First-principles data

[GGA-PBEsol] moissanite-6H (SiC), +2.4% biaxial strain in the (0001) plane: E_strained − E_unstrained = 20.90 meV per atom, mean in-plane stress (negative in compression) = 12.93 GPa
[HSE] Cu₂AgPS₄ [Pmn2₁]: theoretical energy band gap = 2.41 eV
[HSE] AlInNi₂Pd₂Ti₂ [P4̄m2]: theoretical energy band gap = 0.00 eV
[r²SCAN] Cr₄NbTi [F4̄3m]: D_calc = 7.157 g/cm³, nearest-neighbor distance averaged over all atoms = 2.567 Å, lattice parameter a = 6.866 Å, average nearest-neighbor distance at the 16-coordinate Ti site = 2.878 Å
[r²SCAN] Ag, +1.5% biaxial strain in the (111) plane: (ρλ)_ab = 8.699 10⁻¹⁶ Ω m², c-axis resistivity–mean free path product = 8.421 10⁻¹⁶ Ω m², E_strained − E_unstrained = 3.615 meV per atom, mean in-plane stress (negative in compression) = 2.362 GPa
[PET-MAD-S 1.6 (machine-learned potential)] KRb₃Te₂ [P4̄m2]: formation enthalpy = -1.23 eV per atom
[PBEsol+DMFT] WMoTe₄ [Pmm2]: largest paramagnetic-state d-shell local moment at long times = 0.000 Bohr magnetons, largest instantaneous d-shell magnetic moment = 1.779 Bohr magnetons
[r²SCAN] Ba3Ca [P4/mmm]: formation enthalpy = 0.03 eV per atom
[DD-r2SCANH] Al₅P₄As [Imm2]: theoretical minimum direct energy gap = 2.340 eV
[HSE12s+SOC] NiAuY [Imma] (remark: doubtful: it relaxed to a cell whose proportions differ from the given one's by over 8%): average DOS within approximately ±0.2 eV of the Fermi level = 0.444 states/eV per atom
[GGA-PBEsol] LuAsO₄ [I4₁/a] (remark: without LO-TO splitting): highest optical phonon frequency at Γ = 791 1/cm [experiment: LuAsO4 (I41/amd): highest zone-centre phonon = 905 cm⁻¹ (polarised Raman)]
[r²SCAN] Al₂In₃P₂As₃ [Imm2], +3% shear strain between [100] and [001]: E_strained − E_unstrained = 3.318 meV per atom, σ_shear = 1.415 GPa
[DFT-LDA] Mg₂Si₂PSb₃ [C2]: effective mass of electrons = 0.23 m0
[r²SCAN] WBa₃O₆ [C2/m]: effective mass of electrons = 0.76 m0
[PBEsol+DMFT] YRhGe3 [I4mm]: largest paramagnetic-state d-shell local moment at long times = 0.036 Bohr magnetons, largest instantaneous d-shell magnetic moment = 1.160 Bohr magnetons, quasiparticle mass enhancement factor m*/m_b = 1.020
[r²SCAN] Ga2AlPSb2 [I-4m2]: formation enthalpy = -0.27 eV per atom
[optB88-vdW] W₂InCsO₈ [P3̄m1] (remark: doubtful: it includes the strain energy of another functional's geometry): formation enthalpy = -2.27 eV per atom
[r2SCAN+D3(BJ)] Hf2SnS4Se2 [P-3m1], +1.8% shear strain between [0001] and [1-100]: theoretical energy band gap = 0.81 eV
[GGA-PBEsol] W, +2.25% uniaxial strain along [110]: average DOS within approximately ±0.2 eV of the Fermi level = 0.471 states/eV per atom, average band velocity magnitude at E_F = 8.136 10⁵ m/s, directionally averaged bare plasma frequency = 7.729 eV, ⟨ρλ⟩ (orientational average) = 7.976 10⁻¹⁶ Ω m², uniaxial stress σ (positive in tension) = 8.092 GPa [experiment: W (Im-3m): product of resistivity and mean free path = 10.1 10⁻¹⁶ Ω m² (film, by Fuchs' model, Fuchs-Sondheimer fit of resistivity against thickness); unstrained W (Im-3m): plasma energy = 6.41 eV (Drude fit by eye to infrared optical constants)]
[GGA-PBEsol] MgCu2S2 [P-3m1]: volume = 15.1 Å³/atom
[HSE] Al2B2AsBi3 [C2], on the lattice of Ga2B2AsBi3: theoretical energy band gap = 0.56 eV
[GGA-PBEsol] NbTa₃Hf₂C₄ [C2]: average DOS within approximately ±0.4 eV of the Fermi level = 0.319 states/eV per atom, VRH shear modulus G = 141.6 GPa, Hill-averaged Young's modulus = 351.7 GPa, highest Γ-point phonon frequency of the simulation cell = 710.0 1/cm, ΔE_mix vs. Immm HfNb₂C₂ and Immm HfTa₂C₂ = -1.376 meV per atom, ν_VRH = 0.242
[r²SCAN] Cd₃MgSe₂Te₂ [Amm2]: hole effective mass (harmonic mean over directions) = 0.289 m0
[HISS] NiIrCoAl [Pmmm] (remark: doubtful: it relaxed to a cell whose proportions differ from the given one's by over 8%): average DOS within approximately ±0.2 eV of the Fermi level = 0.252 states/eV per atom, spin polarization around the Fermi energy = -25.30 %, VRH shear modulus G = 56.52 GPa, Hill-averaged Young's modulus = 153.4 GPa, largest single-site spin moment (m_max) = 2.097 Bohr magnetons, ν_VRH = 0.357
[PET-OMat-S (machine-learned potential)] InRu₃Sc₄ [P4/mmm]: VRH shear modulus G = 49.80 GPa, Hill-averaged Young's modulus = 130.8 GPa, stiffness matrix element C11 = 185.5 GPa, stiffness matrix element C12 = 87.29 GPa, stiffness matrix element C13 = 85.38 GPa, stiffness matrix element C33 = 164.4 GPa
[GGA-PBEsol] V₂TiZrSi₂ [P4mm], on the lattice of ZrTiTa2Si2: theoretical energy band gap = 0.00 eV
[r²SCAN] AuCs₃Br₂ [I4/mmm]: minimum optical phonon frequency ω_min at the Γ point (imaginary modes negative) = 16.58 1/cm, average high-frequency dielectric constant = 2.810, isotropically averaged refractive index n(λ → ∞) = 1.676, extraordinary minus ordinary refractive index = -0.025
[r2SCAN+rVV10] Sn3GeSe4 [Pm], -2.25% uniaxial strain along [010]: volume = 26.3 Å³/atom
[HSE] ZnCd₂BeTe₄ [R3m], +3% biaxial strain in the (0001) plane: minimum optical phonon frequency ω_min at the Γ point (imaginary modes negative) = 28.55 1/cm
[SCAN] ScCu3In2O6 [P-3m1] (remark: doubtful: it includes the strain energy of another functional's geometry): formation enthalpy = -1.79 eV per atom
[r²SCAN] Li₂Mg₂SbBi [P4mm]: effective mass of electrons = 0.74 m0
[PET-OMAD-S (machine-learned potential)] AgRuMo₂ [P4mm]: minimum optical phonon frequency ω_min at the Γ point (imaginary modes negative) = 82.32 1/cm